According to HISS+SOC, hexagonal Ga5AgSc3 in P-62m, No. 189 has a calculated energy gap of 0.0 eV. At the SOGGA level, hexagonal AlNiAgHf in P6_3mc, No. 186 shows a calculated energy gap of 0.0 eV. According to hybrid DFT (HSE06), Tl2CdZnF6 in P4/mmm (at 2 GPa) has a calculated energy gap of 5.1 eV. At the HISS level, orthorhombic Co2LuGe2 in Fmmm, No. 69 shows a calculated energy gap of 0.0 eV. According to DFT (PBEsol), monoclinic SnCu4SiS6 in Cm, No. 8 (ε_biax = -1.2% in the (001) plane) has a calculated energy gap of 0.3 eV. When unstrained Cu2Sn0.5Si0.5S3 (alloy, Cc) is measured, the band gap is 1.4 eV. According to r2SCAN+SOC, orthorhombic TaHfVC3 in Imm2, No. 44 has a calculated energy gap of 0.0 eV. At the HISS level, rhombohedral B5Bi2As2Sb in R3m, No. 160 shows a calculated energy gap of 1.2 eV. According to HSEsol, Sc2InGa2N5 in I4mm (on the lattice of Sc2InAl2N5) has a calculated energy gap of 1.7 eV. At the HISS level, tetragonal SnInAg in P4_2/mmc, No. 131 shows a calculated energy gap of 0.0 eV. At the WC level, Ir2PdAl3 in P4/mmm shows a calculated energy gap of 0.0 eV. At the r2SCAN+rVV10 level, monoclinic Sn3ZrSe8 in P2/m, No. 10 shows a calculated energy gap of 0.3 eV. At the DFT (PBEsol) level, orthorhombic Zr2ScAg in Pmm2, No. 25 (lattice parameters set to MgScZr2 values) shows a calculated energy gap of 0.0 eV. At the DD-RSH-CAM level, tetragonal Ag4NaBr5 in I4/mmm, No. 139 (ε_biax = +0.8% in the (001) plane) shows a calculated energy gap of 3.4 eV. According to r2SCAN-L, rhombohedral B2NP in R3m, No. 160 has a calculated energy gap of 0.6 eV. At the DFT (r2SCAN) level, monoclinic PbCaC4N4S4 in C2, No. 5 shows a calculated energy gap of 3.2 eV. According to AM05, cubic NiIrW6 in Pm-3, No. 200 has a calculated energy gap of 0.0 eV.